Simulation summary

ZrTiSnS₆ (P3m1), -2% [112̄0] uniaxial strain; HSE06+D3(BJ); calculated minimum direct band gap 1.192 eV; elastic strain energy 3.872 meV/atom; axial stress under uniaxial loading (tensile positive) -3.080 GPa
AgCNS (Cm); LDA; average volume per atom 21 Å³/atom [measured: AgCNS (C2/c): volume 17.71 Å³/atom (diffraction)]
Ag₂Cu (I4/mmm); r2SCAN (remark: without LO-TO splitting); highest-frequency Γ mode without LO–TO splitting 185 1/cm
ZrTaSnS6 (P3m1), at 3 GPa; r²SCAN+D3(BJ); lattice parameter a 3.526 Å; unit-cell edge length c 16.86 Å; crystallographic density Dx 5.334 g/cc; mean NN distance 2.514 Å; shortest Ta–neighbor distance in the first coordination shell 2.490 Å; largest Ta–ligand distance in the first coordination shell 2.490 Å